| Formula | Space group | Case | Theory | Remark | Result | experiment |
|---|---|---|---|---|---|---|
| Ir5Cu | P4/mmm, no. 123 | - | DFT-PBEsol | without LO-TO splitting | highest phonon wavenumber at q = 0 (without LO–TO splitting) 241 cm^-1 | - |
| La3Al2 | Immm, no. 71 | cell parameters taken from La3In2 | DFT-HSE06 | - | density of electronic states g(E) within roughly 0.2 eV on either side of the Fermi level 0.689 states/eV per atom | - |
| CaHfIr2Al | I-4m2 | - | SOGGA11 | - | density of electronic states g(E) within roughly 0.2 eV on either side of the Fermi level 0.516 states/eV per atom | - |
| BaRh2Cu3 | P6/mmm, no. 191 | cell parameters taken from BaRh2Zn3 | optB88-vdW | - | computed band gap 0.00 eV | - |
| Ca2MgN2 | C2/m | +1% biaxial strain in the (001) plane | DFT-HSE06 | without LO-TO splitting | highest phonon wavenumber at q = 0 (without LO–TO splitting) 576 cm^-1 | - |
| half-Heusler HfPdSn | F-43m, no. 216 | -1.2% biaxial strain parallel to (111) | DFT-HSE06 | - | computed minimum vertical band gap 1.686 eV | - |
| HfSnO4 | P-421m, no. 113 | - | DFT-PBEsol | - | lowest q = 0 optical phonon frequency ν_opt (minus sign if imaginary) 93.76 cm^-1; lattice contribution to the thermal conductivity normal to the c axis at 300 K 16.53 W/mK | - |
| Ti6Cd2Cu | Fmmm, no. 69 | +1.5% [010] uniaxial strain | DFT-r2SCAN | without LO-TO splitting | highest phonon wavenumber at q = 0 (without LO–TO splitting) 284 cm^-1 | - |
| Ra4Sr2Se3S3 | C2, no. 5 | - | HSE12 | - | computed band gap 3.38 eV | - |
| BaPdSn2 | R-3m, no. 166 | - | DFT-HSE06 | - | lowest q = 0 optical phonon frequency ν_opt (minus sign if imaginary) 75.73 cm^-1 | - |
| MoAs2 | C2/m, no. 12 | - | DFT-PBEsol | - | lowest q = 0 optical phonon frequency ν_opt (minus sign if imaginary) 138.7 cm^-1 | - |
| ZrW3B4 | Pmm2 | - | DFT-r2SCAN | - | theoretical density 12.92 g/cm³; average distance from each atom to its closest neighbor 2.102 Å; unit-cell parameter a 3.120 Å; cell length b 3.226 Å; unit cell dimension c 8.759 Å; mean distance d_avg of the 7 nearest atoms from the Zr site 2.485 Å | - |
| Cu3TaS2Te2 | Cmm2, no. 35 | - | DFT-r2SCAN | without LO-TO splitting | highest phonon wavenumber at q = 0 (without LO–TO splitting) 409 cm^-1 | - |
| Ba2ScSbO6 | Fm-3m, no. 225 | - | N12 | - | computed band gap 3.56 eV | band gap 4.2 eV (powder, diffuse reflectance) |
| In2SnPb | I-4m2 | - | DFT-HSE06 | doubtful | average v_F 10.82 10⁵ m/s | - |
| FrCs3Br4 | Cmmm | - | DFT-HSE06 | - | computed band gap 5.28 eV | - |